Computed values

Task: estimate the DFT (r2SCAN) result for Sn2BaAs2 [P63/mmc, No. 194] (no spin).
Answer: average volume per atom 29.6 Å^3/atom

Q: What does r2SCAN+U give for NiMn(HF2)2F2 [P21/c]?
A: The average volume per atom is 11.5 Å^3/atom.

Q: What does rev-vdW-DF2 give for ZnCd2Te3 [R3m, No. 160]?
A: The average volume per atom is 33.1 Å^3/atom.

Task: estimate the r2SCAN+rVV10 result for KBe2F5 [P321].
Answer: average volume per atom 12.4 Å^3/atom

Task: estimate the DFT (r2SCAN) result for Cs2CeInCl6 [Fm-3m].
Answer: average volume per atom 38.3 Å^3/atom

Task: estimate the HSE06+D3 result for CuSe2Br [P21/c].
Answer: average volume per atom 23.3 Å^3/atom

Q: What does DFT (PBE) give for Na3NbSe4 [Cmc21]?
A: The average volume per atom is 26.9 Å^3/atom.

Q: What does DFT (PBE) give for BaZnSe2O6 [R-3, No. 148]?
A: The average volume per atom is 15.7 Å^3/atom.

Q: What does r2SCAN+U give for FeLi4O5 [P-1, No. 2]?
A: The average volume per atom is 8.3 Å^3/atom.

Q: What does r2SCAN+U+rVV10 give for Fr2MnF5 [Cmc21]?
A: The average volume per atom is 22.2 Å^3/atom.

Q: What does r2SCAN+U+rVV10 give for NiO2H [Cm, No. 8]?
A: The average volume per atom is 8.1 Å^3/atom.

Task: estimate the r2SCAN+U result for MgFe2F7 [P1].
Answer: average volume per atom 11.7 Å^3/atom

Task: estimate the DFT (PBE) result for Be2PN3 [Cmc21].
Answer: average volume per atom 7.9 Å^3/atom

Task: estimate the DFT (r2SCAN) result for V2OsSi [Ama2].
Answer: average volume per atom 12.9 Å^3/atom

Q: What does r2SCAN+U give for TcCrNaO4 [Cm, No. 8]?
A: The average volume per atom is 12.2 Å^3/atom.

Q: What does hybrid DFT (HSE06) give for CuCa2Li4N3 [Cmmm, No. 65]?
A: The average volume per atom is 13.5 Å^3/atom.

Task: estimate the DFT (PBE) result for ScPtSi [P-62m].
Answer: average volume per atom 16.4 Å^3/atom

Task: estimate the r2SCAN+rVV10 result for UO2F2 [R-3m, No. 166].
Answer: average volume per atom 15.3 Å^3/atom
When it is measured, the volume is 16.03 Å³/atom (diffraction).

Task: estimate the DFT (r2SCAN) result for Fe2LuSiC [Cmcm, No. 63].
Answer: average volume per atom 13.0 Å^3/atom

Task: estimate the DFT (r2SCAN) result for Ca2TlSbTe4 [R3m, No. 160].
Answer: average volume per atom 34.0 Å^3/atom

Task: estimate the DFT (r2SCAN) result for TlSe-type InTlS2 [I4/mcm, No. 140].
Answer: average volume per atom 26.1 Å^3/atom
When InTlS2 (P63/mmc) is measured, the volume is 23.43 Å³/atom (diffraction).

Q: What does DFT (r2SCAN) give for LiPF6 [R-3]?
A: The average volume per atom is 10.7 Å^3/atom.

Q: What does DFT (r2SCAN) give for NiPaGe [F-43m, No. 216]?
A: The average volume per atom is 19.4 Å^3/atom.

Task: estimate the r2SCAN+rVV10 result for chalcopyrite GaSb0.5As0.5.
Answer: average volume per atom 25.3 Å^3/atom

Q: What does r2SCAN+D4 give for N3S4Br [P21/m, No. 11]?
A: The average volume per atom is 23.0 Å^3/atom.

Q: What does PBE0 give for NaClO4 [P-43m, No. 215]?
A: The average volume per atom is 14.0 Å^3/atom.
Experiment gives NaClO4 (Cmcm) a volume of 13.58 Å³/atom (diffraction).

Q: What does DFT (r2SCAN) give for K2Na3TlO4 [P21/m]?
A: The average volume per atom is 16.6 Å^3/atom.

Q: What does DFT (r2SCAN) give for AlScBC [P-3m1, No. 164]?
A: The average volume per atom is 11.1 Å^3/atom.

Task: estimate the r2SCAN+rVV10 result for CuZn(OH)4 [P1].
Answer: average volume per atom 8.3 Å^3/atom

Q: What does DFT (r2SCAN) give for FeLiP [Pnma, No. 62]?
A: The average volume per atom is 13.2 Å^3/atom.

Q: What does DFT (PBE) give for V2CuO6 [P-1, No. 2]?
A: The average volume per atom is 13.6 Å^3/atom.

Q: What does r2SCAN+D4 give for PNH3Br3 [P-1, No. 2]?
A: The average volume per atom is 20.0 Å^3/atom.